DFT results

compound & symmetry & system & method & remark & result & expt. \\
\hline
CuAl$_2$B$_6$ & C2/m & - & GGA-PBEsol & - & ⟨d⟩ from the Cu site to its 12 NNs 2.382 Å & - \\
GaScO3 & R32 & - & GGA-PBE & doubtful: it includes the strain energy of another functional's geometry & ΔH$_f$ -2.62 eV per atom & - \\
MgTi2O4 & Fd-3m & +2% biaxial strain in the (001) plane, other dimensions held & r²SCAN & - & magnetization M 0.28 μB per atom & - \\
MnFePdNi$_5$ & Immm & - & GGA-PBEsol & - & ΔH$_f$ -0.06 eV per atom & - \\
Li$_2$CuBi & Fm$\bar{3}$m & - & r²SCAN & - & computed VBM–CBM gap 0.00 eV & - \\
HfZrN2 & P-6m2 & - & GGA-PBEsol & - & minimum optical phonon frequency ω$_{min}$ at the Γ point (imaginary modes negative) 157.7 cm^-1 & - \\
iron diboride & Pnma & biaxial ε$_∥$ = +1%, (010) plane & HSE & - & computed VBM–CBM gap 1.17 eV & - \\
PbSnBr$_6$ & R3 & - & r²SCAN+D3(BJ) & doubtful: it includes the strain energy of another functional's geometry & ΔH$_f$ -1.08 eV per atom & - \\
beta-germanium(IV) nitride & - & under uniaxial strain of +2.4% in the [1$\bar{1}$00] direction & GGA-PBEsol & - & c-axis length 3.074 Å; density 5.210 g/cm³; mean nearest-neighbor separation 1.840 Å; minimum first-shell coordination distance d$_{min}$ of Ge 1.838 Å; d$_{max}$ from Ge to its first coordination shell 1.864 Å; mean lateral strain ε$_{lat}$ -0.707 % & unstrained Ge3N4 (P63/m): a = 8.038, c = 3.074 Å (powder); unstrained Ge3N4 (rhombohedral, R-3): density = 5.25 g/cm³ (pycnometry) \\
HfAl & P4/mmm & lattice fixed to that of TiAl & GGA-PBEsol & - & minimum optical phonon frequency ω$_{min}$ at the Γ point (imaginary modes negative) 273.6 cm^-1 & - \\
TaMoSe3Te & P3m1 & -1.5% uniaxial strain along [1-100] & LDA (VWN) & - & DOS within ~0.2 eV of E$_F$ 0.632 states/eV per atom & - \\
MgCdTe$_2$ & R3m & biaxial ε$_∥$ = -3%, (0001) plane & GLLB-SC & - & direction-averaged hole mass m$_h$ (harmonic mean) 0.316 m₀ & - \\
VNbO$_4$ & P2$_1$ & under uniaxial strain of +2% in the [100] direction & GGA-PBEsol & - & magnetization M 0.33 μB per atom & - \\
YInSc$_2$O$_6$ & R32 & at a pressure of 8 GPa & GGA-PBEsol & - & volume 11.7 A^3/atom & - \\
BaNi$_2$As$_2$O$_8$ & R$\bar{3}$ & lattice fixed to that of BaNi$_2$P$_2$O$_8$ & TPSS & - & magnetization M 0.00 μB per atom & - \\
HfSSe & P-3m1 & P-3m1 order with 25% unlike pairs & MACE-MPA-0+D3(BJ) (machine-learned potential) & - & E$_{rel}$ (reference: P3m1 ordering, 25% unlike pairs) -10.51 meV per atom & - \\